Calculated properties

crystal; symmetry; system; method; volume per atom [Å^3/atom]; experimental value
Zn2HgS2Te; I-4m2, No. 119; -; MACE-MPA-0+D3(BJ) (machine-learned potential); 24.5; -
N2O; Pnma; at 2 GPa; rev-vdW-DF2; 13.0; -
C34H44; P-1, No. 2; pressurized to 4.5 GPa; r2SCAN+rVV10; 6.6; C34H44 (P-1) at ambient pressure: volume = 8.63 Å³/atom (223 K, diffraction)
PbCdSnSe3; Imm2, No. 44; -; PET-OMat-S (machine-learned potential); 27.3; -